1. omega-Ti, [112̄0] axis strained uniaxially by +1%: GFN1-xTB (tight binding) average volume per atom 18.3 Å3/atom [lab value: unstrained Ti (P63/mmc): volume = 17.66 Å³/atom (diffraction)]
2. Cd₂Be₂S₃Te [P3m1]: MACE-MPA-0 (machine-learned potential) average volume per atom 21.6 Å3/atom
3. Ti₄Cu₅Ni [P4/mmm]: DFT (PBEsol) average volume per atom 13.4 Å3/atom
4. Ca₂ZnN₂ [I4/mmm], +0.8% biaxial strain parallel to (001): PET-MAD-S 1.6 (machine-learned potential) average volume per atom 16.2 Å3/atom [lab value: unstrained Ca2ZnN2 (I4/mmm): volume = 16.26 Å³/atom (diffraction)]
5. Hf3Zr3TiN7 [I4mm]: PET-MAD-S 1.6 (machine-learned potential) average volume per atom 11.6 Å3/atom
6. Ta₆WGe₇ [C2/m]: DFT (PBEsol) average volume per atom 17.2 Å3/atom
7. ordered Sc₀.₆Al₀.₄N [I4/mmm]: PET-OMAD-S (machine-learned potential) average volume per atom 10.2 Å3/atom
8. ordered Hf₀.₇₅Zr₀.₂₅O₂ [P4̄2m], [001] axis strained uniaxially by -2%: DFT (PBEsol) average volume per atom 10.7 Å3/atom
9. Al₆P₄SbAs [Cm]: MACE-MPA-0+D3(BJ) (machine-learned potential) average volume per atom 21.7 Å3/atom
10. MnFe₂Ni₃ [P2/m], -1.5% biaxial strain parallel to (001): DFT (PBEsol) average volume per atom 10.5 Å3/atom
11. Pt4S3Se3Te2 [Pm], +0.8% uniaxial strain along [010]: PET-OMat-S (machine-learned potential) (remark: doubtful: it relaxed to a cell whose proportions differ from the given one's by over 8%) average volume per atom 23.9 Å3/atom
12. LiBiHfTiO₆ [F4̄3m], at 12 gigapascals: r2SCAN meta-GGA average volume per atom 11.7 Å3/atom